CaCl2·2H2O (Pbcn): calculated and measured properties

### Formation energy
| source | value | notes |
|---|---|---|
| r²SCAN+rVV10 | -1.665 eV/atom | calculated |
| expt. | -1403 kJ/mol for CaH4Cl2O2, or -1.616 eV per atom | formation enthalpy |
| expt. | -1402.9 kJ/mol for CaCl2(H2O)2, or -1.6156 eV/atom | formation enthalpy, single crystal, 298 K |
| expt. | -335.5 kcal/mol for CaCl2(H2O)2, or -1.617 eV/atom | formation enthalpy, single crystal, 298 K |

### Volume
| source | value | notes |
|---|---|---|
| r²SCAN+rVV10 | 14.08 Å³/atom | calculated |
| expt. | 14.76 Å³/atom | diffraction |

### Density
| source | value | notes |
|---|---|---|
| r²SCAN+rVV10 | 1.93 g/cm³ | calculated |
| expt. | 1.86 g/cm³ | - |
| expt. | 1.835 g/cm³ | - |